{"compound": "Ga2Al2NAs3", "space_group": "P-4m2", "system": "on the lattice of In2Al2NAs3", "method": "HSE06 hybrid DFT", "calculated minimum vertical band gap [eV]": 0.746}
{"compound": "BeZn₅S₄Te₂", "space_group": "R3, #146", "method": "r2SCAN0", "calculated minimum vertical band gap [eV]": 3.192, "median photon energy hν for optical transitions [eV]": 7.550}
{"compound": "Sn₂Ge₂SeTe₃", "space_group": "Cm, #8", "method": "DFT-LDA", "calculated minimum vertical band gap [eV]": 0.425}
{"compound": "ordered In₀.₅Ga₀.₅N", "space_group": "R3m, #160", "method": "DFT (PBEsol)", "calculated minimum vertical band gap [eV]": 0.189, "experiment": "In0.5Ga0.5N (alloy, wurtzite, P63mc): band gap = 1.75 eV (film, 295 K, optical absorption)"}
{"compound": "C₆H₁₈Cl₄P₂Si", "space_group": "P2₁/c, #14", "method": "HSE06+D3", "calculated minimum vertical band gap [eV]": 5.618}
{"compound": "Ca2Sr2SiGe", "space_group": "P-4m2", "system": "at 1.5 GPa", "method": "r2SCAN meta-GGA", "calculated minimum vertical band gap [eV]": 0.573}
{"compound": "KHI₂", "space_group": "R-3m, #166", "method": "AM05", "calculated minimum vertical band gap [eV]": 3.935}
{"compound": "Ca₃HfTiO₇", "space_group": "I4mm, #107", "system": "external pressure of 16 GPa", "method": "evGW0@r2SCAN", "calculated minimum vertical band gap [eV]": 4.783}
{"compound": "Ag2ZnO4", "space_group": "I41/a", "method": "DFT (PBEsol)", "calculated minimum vertical band gap [eV]": 0.926}
{"compound": "C₆H₁₂Se₂", "space_group": "P-1, #2", "system": "external pressure of 1 GPa", "method": "M08-HX", "calculated minimum vertical band gap [eV]": 5.263}
{"compound": "C₃H₉ClSn", "space_group": "P2₁/m, #11", "method": "r2SCANh", "calculated minimum vertical band gap [eV]": 5.919}
{"compound": "Sn2STe", "space_group": "Amm2", "method": "HSE06 hybrid DFT", "calculated minimum vertical band gap [eV]": 0.752}
{"compound": "ZnHg2STe2", "space_group": "P3m1", "method": "HSE12s", "calculated minimum vertical band gap [eV]": 0.154}
{"compound": "ordered Hg₀.₇₅Zn₀.₂₅S", "space_group": "Amm2, #38", "method": "HSE06 hybrid DFT", "calculated minimum vertical band gap [eV]": 0.920}
{"compound": "CS2", "space_group": "P42/mnm", "method": "rVV10", "calculated minimum vertical band gap [eV]": 2.667}
{"compound": "Rb2SnH5F", "space_group": "I4mm", "method": "HSE06 hybrid DFT", "calculated minimum vertical band gap [eV]": 3.203, "G_VRH [GPa]": 6.32, "Young's modulus (Voigt–Reuss–Hill average) [GPa]": 16.47, "elastic tensor component C11 [GPa]": 24.53, "elastic tensor component C12 [GPa]": 10.63, "elastic tensor component C13 [GPa]": 8.99}